Computed values

HgZnSSe (space group P3m1), +0.5% biaxial strain in the (11-20) plane
functional: Stillinger-Weber (force field)
V/N: 24 Å3/atom

ordered CuS₀.₈Te₀.₂ (space group Cm, #8)
functional: PBEsol
V/N: 18 Å3/atom

LiCaMg₂ (space group P4/mmm, #123), (001)-plane biaxial strain: +3.6%
functional: MACE-MPA-0 (machine-learned potential)
E_strain: 5.078 meV/atom
mean in-plane stress σ∥ (positive = tensile): 0.851 GPa

SnPbSTe (space group R3m, #160)
functional: PET-OMAD-S (machine-learned potential)
V/N: 36 Å3/atom

W₂Mo₂SSe₇ (space group Pm, #6), +4.5% biaxial (001) strain at constant perpendicular cell length
functional: LDA
calculated minimum direct band gap: 0.889 eV

rocksalt MgTe
functional: GW (G₀W₀@PBEsol)
calculated bandgap energy: 1.2 eV
lab value: MgTe (F-43m): band gap 3.5 eV (quoted in the Experimental column of Table 1)

CaNi₂Ag (space group I4₁/amd, #141)
functional: PBE
largest local magnetic moment (spin contribution): 0.000 μ_B

Na₃Cr₂Co₂O₈ (space group Pmmn, #59)
functional: r2SCAN
total magnetic moment per atom: 0.0 μB per atom

ScAgSTe (space group Pmm2, #25)
functional: AM05
remark: doubtful: the gap is so narrow that the bands may be crossed or inverted
calculated bandgap energy: 0.1 eV

CV₂ (space group P3̄m1, #164), (0001)-plane biaxial strain: +0.75%
functional: PBEsol
V/N: 11 Å3/atom
lab value: unstrained CV2 (Pbcn): volume 10.99 Å³/atom (diffraction)

Sr₂ZrTiO₆ (space group P4/mmm, #123)
functional: HSE06
calculated minimum direct band gap: 3.638 eV

TiMo₃Se₄Te₄ (space group Pm, #6), (001)-plane biaxial strain: +2.4%
functional: rev-vdW-DF2
longest Ti–X distance (X = first-shell neighbor): 2.822 angstrom
lattice strain Δd/d0 of the (001) planes: -2.335 %

ordered BiTe₀.₅Se₀.₅ (space group P3m1, #156), (0001)-plane biaxial strain: +2%
functional: GFN1-xTB (tight binding)
E_strain: 4.046 meV/atom
mean in-plane stress σ∥ (positive = tensile): 1.145 GPa

Ag₂AuIn (space group Fm3̄m, #225)
functional: PET-OMat-S (machine-learned potential)
formation energy from the elements: -0.1 eV per atom

FeGa₂Te₄ (space group P4̄2m, #111), +3% biaxial (001) strain at constant perpendicular cell length
functional: r2SCAN
remark: not the ground state
density of states within about 0.2 eV of the Fermi energy: 0.036 states/eV per atom
spin polarization P close to the Fermi level: -46.71 %
largest local magnetic moment (spin contribution): 3.286 μ_B

B₆N₅P (space group P6̄2m, #189), pressure: 4.5 GPa
functional: rev-vdW-DF2
cell length a: 4.549 angstrom
lattice parameter c: 6.092 angstrom
crystallographic density Dx: 2.522 g/cm³
average nearest-neighbor distance ⟨dNN⟩: 1.491 angstrom
shortest bond length from N to its first coordination sphere: 1.417 angstrom
longest N–X distance (X = first-shell neighbor): 1.520 angstrom